At the PBEsol level, PdHgIn4 intermetallic [Fd-3m, cubic] shows an electronic DOS in a window of about ±0.4 eV centered on the Fermi energy of 0.359 states/eV per atom and an energy difference ΔE with respect to the P4/mmm ordered configuration of 1.530 meV per atom.

At the SevenNet-0 (machine-learned potential) level, NiZn2Cu4 [R3m] (remark: without LO-TO splitting) shows a top zone-centre optical mode of 264 1/cm.

At the TM level, TiTaNiGa5 [P4/mmm] (on the lattice of TiTaNiAl5) shows a magnetization M of 0.1 μB/atom.

At the PBEsol level, zirconium tantalum boride (ZrTa5B6) [C2/m, monoclinic] (+1% biaxial strain in the (001) plane) shows an electronic DOS in a window of about ±0.4 eV centered on the Fermi energy of 0.212 states/eV per atom, a strain energy of 3.498 meV per atom and a direction-averaged in-plane stress σip (positive for tension) of 4.747 GPa.

At the HSE06 level, zirconium dioxide (ZrO2) [Pca2_1, orthorhombic] (+1.5% biaxial strain in the (010) plane) shows a unit cell dimension a of 5.348 Å, a b-axis length of 5.013 Å, a c of 5.162 Å, a volumetric mass density of 5.914 g/cc, an average nearest-neighbor distance of 2.063 Å and a shortest O–neighbor distance in the first coordination shell of 2.032 Å. Measurements on ZrO2 (Pca21) find a = 5.26, b = 5.068, c = 5.077 Å (diffraction, on the paper's own axes). Measurements on unstrained ZrO2 (baddeleyite, P21/c) find a density of 5.826 g/cm³.

According to PBEsol, Ag2Cs2MgMnS4 [C222, orthorhombic] has a ΔHf of -0.9 eV per atom.

According to HSE06, yttrium scandium oxide (Y3ScO6) [R-3, rhombohedral] (at 4 GPa) has a calculated E_gap of 6.4 eV.

At the HISS level, C2CuK2O6 [Fdd2, orthorhombic] (at 3 GPa) shows a magnetization M of 0.1 μB/atom.